Computed values

Calculations on the (100) surface plane of B2Ir in #59 (film thickness 7.8 Å) with DFT-PBEsol yield a DOS within ~0.2 eV of E_F of 0.229 states/eV per atom.

Calculations on an As dopant on a S site (As_S) (site 3 of 7) in S7SeSn3Zr in #1 (1 in every 14 substituted) with DFT (LDA) (remark: doubtful: the moment doesn't fit the electron count, so bands are partly filled on this k-mesh) yield a total spin magnetic moment of the cell of 0.691 μ_B and a largest atomic spin magnetic moment of 0.137 μ_B.

Calculations on the (100) surface plane of Ag5Cu3 in #107 (film thickness 7.9 Å) with DFT-r2SCAN yield a workfunction of 4.23 eV.

Calculations on a Ce dopant on a Ta site (Ce_Ta) in α-CTa2 in #164 (1 in every 18 substituted) with DFT-PBEsol yield a DOS within ~0.4 eV of E_F of 0.477 states/eV per atom.

With DFT-r2SCAN, we obtain for the (010) surface plane of Al2As2GaSb in #44 (film thickness 12.4 Å) a surface formation energy of 0.86 J m-2.

Calculations on Nb2O15Sr5V2 in #156 with DFT-PBEsol yield a formation energy from the elements of -2.94 eV per atom.

With HSE12s, we obtain for the (010) surface plane of AgInMgSe3 in #8 (film thickness 8.5 Å) an ionization energy of 6.45 eV.

Calculations on FeO6Pb2Ta in #38 with r2SCAN+rVV10 (remark: not the ground state) yield a largest atomic spin magnetic moment of 4.003 μ_B. Measurements on FeO6Pb2Ta (alloy, R3m) find an ordered moment of 3.08 μB (for Fe, 10 K, neutron powder diffraction).

Calculations on the (001) surface plane of GeMn2 in #139 (film thickness 12.3 Å) with DFT-r2SCAN (remark: doubtful: it includes the strain energy of another functional's geometry) yield a surface formation energy of 1.26 J m-2.

Calculations on a neutral Se vacancy defect (Vac_Se) in CdCu2S3SeSn in #8 (relative to the pure elements, supercell of 32 atoms) with DFT-r2SCAN yield an E_f of 1.70 eV.

With DFT-HSE06, we obtain for the (001) surface of NiZnAs in P4/nmm (11.0 Å film) (remark: doubtful: it includes the strain energy of another functional's geometry) a surface formation energy of 1.00 J m-2.

With DFT-PBEsol, we obtain for the (100) surface plane of BIrNSr in #129 (film thickness 13.1 Å) a DOS within ~0.2 eV of E_F of 0.488 states/eV per atom.

With r2SCAN+D3(BJ), we obtain for neutral I on the Zn site (I_Zn) in ISbZn in #63 (relative to the pure elements, supercell of 30 atoms) an E_f of 1.77 eV.

With DFT-r2SCAN, we obtain for the (100) surface plane of AlGa2LaPt in #44 (film thickness 12.8 Å) a surface formation energy of 1.33 J m-2.

With DFT-r2SCAN, we obtain for the (101) surface of MnFe2Al3 in P4/mmm (8.1 Å film) a surface formation energy of 1.87 J m-2.

With DFT-PBEsol, we obtain for Ta substituting for Ag in delafossite AgInO2 in R-3m (1 in 7) (remark: doubtful: differences from other cells or methods may come from unequal k-meshes, smearings or other settings) a largest atomic spin magnetic moment of 0.567 μ_B.

With MACE-MPA-0 (machine-learned potential), we obtain for the (110) surface plane of Al2NiPt in #225 (film thickness 4.2 Å) a surface formation energy of 1.28 J m-2.

With rev-vdW-DF2, we obtain for a Li dopant on a Rh site (Li_Rh) in A15 Nb3Rh (1 in every 8 substituted) a DOS within ~0.4 eV of E_F of 0.938 states/eV per atom.

With r2SCAN+D3(BJ), we obtain for As substituting for Se (site 6 of 7) in Hf4Se7Te in P3m1 (1 in 21) a DOS within ~0.4 eV of E_F of 0.157 states/eV per atom.

Calculations on Co2Hf3Nb in #123 with DFT-PBEsol yield a DOS within ~0.4 eV of E_F of 0.924 states/eV per atom.

With PBEsol+D3(BJ), we obtain for an Al dopant on a Sn site (Al_Sn) (site 2 of 5) in O8Sn7Zn in #38 (1 in every 14 substituted) (remark: doubtful: it includes the strain energy of another functional's geometry) a substitution energy of -1.17 eV.

With DFT-PBEsol, we obtain for the (311) surface of cubic Ca2Sn in Fm-3m (11.3 Å film) a workfunction of 3.22 eV.

With DFT-HSE06, we obtain for the (11-20) surface plane of Hf2N in #164 (film thickness 14.4 Å) a theoretical band-gap energy of 0.00 eV.

With TM, we obtain for a Se dopant on a Cl site (Se_Cl) in ClNaO2 in #15 (1 in every 6 substituted) (remark: doubtful) a theoretical widest gap in the density of states around E_F of 1.469 eV.